Simulation summary

Within HSE06 hybrid DFT, ScZr5C3 [Cm] is found to have a calculated band gap of 0.00 eV.
Within SCAN, wakefieldite (yttrium orthovanadate) (remark: doubtful: it includes the strain energy of another functional's geometry) is found to have a formation energy of -3.38 eV/atom.
Ag2Na4PSb [Amm2] was studied in PET-OMat-S (machine-learned potential) (remark: without LO-TO splitting), where its highest zone-center phonon equals 288 cm-1.
Within GGA-PBEsol, ordered AgI0.25Cl0.75 [Pm-3m] is found to have a hole mass (harmonic mean over directions) of 0.414 m_e, a shear modulus (Hill average) of 10.30 GPa, a Young's modulus (Hill average) of 29.04 GPa, a highest zone-centre vibration of the computed cell of 162.2 cm⁻¹, a Poisson's ratio (Hill average) of 0.410 and a longitudinal speed of sound in a polycrystal of 3.284 km/s.
SnGa2S [I-42d] was studied in GGA-PBEsol, where its elastic constant C44 equals 33.84 GPa, its highest zone-centre vibration of the computed cell equals 258.6 cm⁻¹, its Poisson's ratio (Hill average) equals 0.287, its longitudinal speed of sound in a polycrystal equals 4.176 km/s, its transverse speed of sound in a polycrystal equals 2.283 km/s and its elastic Debye temperature equals 260.3 K.
Within HSE06 hybrid DFT, WNb4 [R-3m] is found to have a formation energy of -0.02 eV/atom.
Cd2OTe [I-42d] (+1.5% (001) biaxial strain) was studied in GGA-PBEsol, where its volume equals 23.3 Å³/atom.
Within DFT-LDA, SnMn3 [Fm-3m] (remark: not the ground state) is found to have a density of states within about 0.2 eV of the Fermi level of 1.372 states/eV per atom, a mean Fermi velocity of 1.769 10⁵ m/s, a spin polarisation near the Fermi level of 2.61 % and a largest spin moment on one atom of 2.839 μB. In experiments on SnMn3 (hexagonal, AB-stacked breathing kagome, P63/mmc), the ordered moment is 3 μB (for Mn, neutron diffraction).
C2H3AuClN [P21/m] was studied in rVV10, where its formation energy equals -0.13 eV/atom.
BiSrNa [F-43m] was studied in PET-MAD-S 1.6 (machine-learned potential), where its longitudinal speed of sound in a polycrystal equals 2.933 km/s, its transverse speed of sound in a polycrystal equals 1.702 km/s and its elastic Debye temperature equals 165.9 K.
Ti2CdZnMg2O8 [Imm2] was studied in GGA-PBEsol, where its electron effective mass equals 0.75 m_e.
BaScSn [P4/nmm] was studied in DFT-LDA, where its density of states within about 0.2 eV of the Fermi level equals 1.214 states/eV per atom.
Ni2Ru3 [Cmmm] was studied in r2SCAN meta-GGA (remark: without LO-TO splitting), where its highest zone-center phonon equals 322 cm-1.
KClF2 [R-3m] was studied in r2SCAN meta-GGA, where its lattice constant a equals 4.339 Å, its lattice constant c equals 16.82 Å, its density equals 2.044 g/cm³ and its mean distance to the nearest neighbour equals 2.073 Å.
ZnRu3V2 [P4/mmm] was studied in rev-vdW-DF2, where its density of states within about 0.2 eV of the Fermi level equals 0.672 states/eV per atom.
Within r2SCAN meta-GGA, Al3CoRu2 [P4/mmm] (remark: without LO-TO splitting) is found to have a highest zone-center phonon of 392 cm-1.
Within DSH, ZrBa2Li2S5 [C2/m] (-0.5% (001) biaxial strain) is found to have a calculated band gap of 2.49 eV.
Within GGA-PBEsol, CuAg7 [Fm-3m] (fixed Pt7Cu cell) is found to have a resistivity at 300 K of 1.6 μΩ cm.
ordered Hf1.25Zr0.75O [Cm] was studied in SevenNet-0 (machine-learned potential), where its highest zone-centre vibration of the computed cell equals 646.1 cm⁻¹ and its energy of mixing from Zr2O and Hf2O in the Pnnm structure equals -15.03 meV/atom.
Within r2SCAN meta-GGA, Ca4LiP3N6 [Im-3m] (fixed LiCa4B3N6 cell) (remark: without LO-TO splitting) is found to have a highest zone-center phonon of 1265 cm-1.
Within B3LYP, NiAs-type barium oxide [P63/mmc] (ε_[1-100] = +2.4%, uniaxial) is found to have a volume of 21.5 Å³/atom.
Cs2LiInCl6 [Fm-3m] (at 1 GPa) was studied in GGA-PBEsol, where its volume equals 25.7 Å³/atom. As measured, Cs2LiInCl6 (R-3m) at ambient pressure has a volume of 28.02 Å³/atom (diffraction).
Within HSE12s+SOC, ScPdAuSn [F-43m] is found to have a volume of 18.3 Å³/atom.
CdHgZn3S5 [R3m] was studied in PET-OMAD-S (machine-learned potential), where its elastic constant C44 equals 21.82 GPa, its Poisson's ratio (Hill average) equals 0.338, its longitudinal speed of sound in a polycrystal equals 4.391 km/s, its transverse speed of sound in a polycrystal equals 2.174 km/s and its elastic Debye temperature equals 261.6 K.
YOF [P21/c] was studied in HSE06 hybrid DFT, where its calculated smallest direct gap equals 6.828 eV. When YOF (R-3m) is measured, the band gap is 7.2 eV (powder).
Within PBEsol+DMFT, ordered Zr0.5Ti0.5N [P-6m2] is found to have a largest lasting moment of a d shell in the paramagnet of 0.056 μB, a largest instantaneous moment of a d shell of 1.392 μB and a mass enhancement of the quasiparticles of 1.080.
Within PBEsol on HSE06 bands with spin–orbit coupling, SiP (silicon phosphide) [R3m] (under 2 GPa) is found to have an electron mobility at 300 K (mean over directions) of 607.3 cm²/(V s), an electron mobility at 300 K (in the basal plane) of 702.1 cm²/(V s), an electron mobility at 300 K (along c) of 417.7 cm²/(V s) and a hole mobility at 300 K (in the basal plane) of 243.3 cm²/(V s).
MgNi2O3 [C2/m] was studied in r2SCAN meta-GGA, where its shear modulus (Hill average) equals 113.1 GPa, its Young's modulus (Hill average) equals 285.3 GPa, its largest spin moment on one atom equals 1.612 μB, its Poisson's ratio (Hill average) equals 0.261, its longitudinal speed of sound in a polycrystal equals 7.784 km/s and its transverse speed of sound in a polycrystal equals 4.426 km/s.
SnInPd2 [P4/mmm] (fixed Pd2InAl cell) was studied in r2SCAN meta-GGA, where its mean distance to the nearest neighbour equals 2.742 Å and its mean distance from the Sn site to its 8 nearest neighbours equals 2.752 Å.
Within PET-OMAD-S (machine-learned potential), CaCs2Te2 [Ibam] (remark: without LO-TO splitting) is found to have a highest zone-center phonon of 236 cm-1.
B4N2PAs [R3m] (ε_[11-20] = +0.8%, uniaxial) was studied in GGA-PBEsol, where its lowest optical phonon at the zone centre (negative if imaginary) equals 151.6 cm⁻¹.
ordered HgS0.2Te0.8 [R3m] was studied in MS-B86bl (remark: doubtful: it includes the strain energy of another functional's geometry), where its formation energy equals -0.17 eV/atom.